## zincospiroffite (Zn₂Te₃O₈)
MACE-MPA-0 (machine-learned potential) results
V/N: 15 Å3/atom
observed: volume 14.82 Å³/atom (diffraction)

## MoReSe₄ (P6̄m2)
PBE+D3(BJ) results
V/N: 19 Å3/atom

## Rb8GaNbO8 (C2/m)
SevenNet-l3i5 (machine-learned potential) results
V/N: 23 Å3/atom

## ordered HfS₁.₈Se₀.₂ (P3m1)
PBE+D3(BJ) results
V/N: 22 Å3/atom

## Y2InGaS6 (P-6m2), at 3 GPa
PBEsol results
V/N: 22 Å3/atom

## PbZnO₂ (P4mm)
r²SCAN+rVV10 results
V/N: 16 Å3/atom

## Ca2TiNbO6 (P4/mmm)
PBEsol results
V/N: 12 Å3/atom

## BaIn₂Al₂ (Imm2)
SevenNet-l3i5 (machine-learned potential) results
V/N: 27 Å3/atom

## Fe₈Co₇Ni (P4/mmm), +1% biaxial strain parallel to (001)
EAM (force field) results
V/N: 11 Å3/atom

## Pb₂NiWO₆ (Fm3̄m), uniaxial strain ∥ [001]: +2%
r²SCAN results
V/N: 13 Å3/atom

## PbIrPAs (P3m1), +1% biaxial strain parallel to (0001)
PET-OMat-S (machine-learned potential) results
V/N: 25 Å3/atom

## MgO (F-43m)
PBE results
V/N: 12 Å3/atom
observed: MgO (Fm-3m): volume 9.34 Å³/atom (diffraction)